DFT results

Compound; Symmetry; System; Method; Remark; Formation energy per atom [eV/atom]; lab value
Ti₂ZnSi; Pmmm, orthorhombic; -; PBE; doubtful: it includes the strain energy of another functional's geometry; -0.39; -
NaO₃Br; P2₁3, cubic; -; PBEsol; -; -0.66; formation enthalpy -334.1 kJ/mol (298.15 K, National Bureau of Standards evaluation of thermochemical measurements)
ε-TaN; P6̄2m, hexagonal; -; PBE; doubtful: it includes the strain energy of another functional's geometry; -1.37; TaN (phase not stated): formation enthalpy -1.308 eV/atom (298 K)
Sn₄GeSi₃; Pmm2, orthorhombic; -; LDA; doubtful: it includes the strain energy of another functional's geometry; 0.14; -
Sr4Ca4Sn3Ge; Pm; -; vdW-DF-C09; -; -0.80; -
K2PbSiTe4; C2/m; -; PBE; -; -0.41; -
TaW₂MoP₄; Pmm2, orthorhombic; -; PBEsol; doubtful: it includes the strain energy of another functional's geometry; -0.69; -
1T-PtSSe; -; sheet, layer number N = 1; LDA; doubtful: it includes the strain energy of another functional's geometry; -0.34; -
In2CO; P3m1; -; PBE; -; -0.07; -
In₃Al₃Sb₂PAs₃; P31m, trigonal; -; PET-OMat-S+D3(BJ) (machine-learned potential); -; -0.20; -
Sc₄Pd₃PtSb₄; P4̄3m, cubic; -; MACE-MPA-0 (machine-learned potential); -; -1.07; -
PbSb₂Te₄; R3̄m, rhombohedral; sheet, layer number N = 1; PET-MAD-S 1.6 (machine-learned potential); doubtful: it includes the strain energy of another functional's geometry; -0.23; -
Al₃PN₂; Cmc2₁, orthorhombic; -; LDA; doubtful: it includes the strain energy of another functional's geometry; -1.21; -
Ga₂AlSb₃; P3m1, trigonal; -; SevenNet-0+D3(BJ) (machine-learned potential); -; -0.09; -
TaNbC2; P-6m2; -; BLYP; doubtful: it includes the strain energy of another functional's geometry; -0.25; -
Li₄TaBiNb₂O₁₂; R3, rhombohedral; -; PBEsol; -; -2.31; -